Computed values

compound; symmetry; system; theory; remark; result; experiment
KPbF2Br; Cmcm, #63; -; LDA; -; effective mass of electrons 0.90 m₀; -
BaAuSb; P6_3/mmc, #194; Y-for-Ba substitution (Y_Ba), 1 in 8; r2SCAN; -; "cell parameter a 4.784 Å; c-axis length 9.175 Å; mean distance between the dopant and its 12 nearest neighbours 3.492 Å; relative change in volume per atom -3.251 %"; -
BiInS3; Cm; -; r²SCAN50; -; calculated E_gap 3.46 eV; BiInS3 (Pnma): band gap 1.3 eV (film, 500 nm, optical absorption)
Y3ZnGa2; P-3m1; (10-10) surface, 8.6 Å film; r2SCAN; -; "mean nearest-neighbour (NN) spacing 2.949 Å; film thickness t from the outermost nuclear positions 7.031 Å; shortest interatomic distance d_min 2.897 Å"; -
IrCo5; P-62m, #189; (10-10) face, 3.8 Å film; PBEsol; -; "mean nearest-neighbour (NN) spacing 2.364 Å; film thickness t from the outermost nuclear positions 2.360 Å; shortest interatomic distance d_min 2.325 Å"; -
Hf4In2BN; P-3m1; -; PET-MAD-S 1.6 (machine-learned potential); -; K_0 99 GPa; -
SrTeO4 (strontium tellurate); Pbcn, #60; (100) face, 8.4 Å film; r2SCAN; -; ionization potential (IP) 6.70 eV; -
Fe5As; Cmmm, #65; (010) face, 11.8 Å film; HSE12s; -; calculated E_gap 0.00 eV; -
SnGe2Si3N8; Cc, #9; -; PBEsol; -; effective mass of electrons 0.35 m₀; -
Pt3In; I4/mmm; (100) surface, 6.1 Å film; MS-B86bl; -; density of states within about 0.2 eV of the Fermi energy 0.857 states/eV per atom; -
NbPd8; I4/mmm, #139; (100) face, 8.2 Å film; PBEsol; -; density of states within about 0.2 eV of the Fermi energy 1.103 states/eV per atom; -
Zr3Se; I-4; -; rMS-RPBEl; doubtful: it includes the strain energy of another functional's geometry; formation energy from the elements -0.70 eV per atom; -
Bi3Te2Se2; C2/m, #12; -; HSE06; -; "density of states within about 0.4 eV of the Fermi energy 0.316 states/eV per atom; G_VRH 9.15 GPa; VRH-averaged elastic modulus E 24.56 GPa; Poisson's ratio (Hill) 0.342"; -
Zr5Si3; Fmmm, #69; Hf-for-Zr substitution (Hf_Zr) (14-fold site), 1 in 20; r²SCAN+SOC; -; density of states within about 0.4 eV of the Fermi energy 0.904 states/eV per atom; -
Rb2KVOF5; I4mm, #107; -; HSE06; doubtful; calculated widest DOS gap near the Fermi level E_F 4.165 eV; -
Sc5Ru4In; P4/mmm, #123; (101) face, 6.3 Å film; r2SCAN; -; "mean nearest-neighbour (NN) spacing 2.590 Å; film thickness t from the outermost nuclear positions 5.680 Å; shortest interatomic distance d_min 2.517 Å"; -